Calculated properties

GGA-PBEsol run on Ba2 La1 O6 Ru1 [C2/m] finished: average volume per atom = 15.4 Å³/atom [measured: Ba2 La1 O6 Ru1 (P-1): volume = 15.59 Å³/atom (diffraction)]
GGA-PBE run on Al7 Co4 Fe1 Lu1 [Imm2] finished: average volume per atom = 13.9 Å³/atom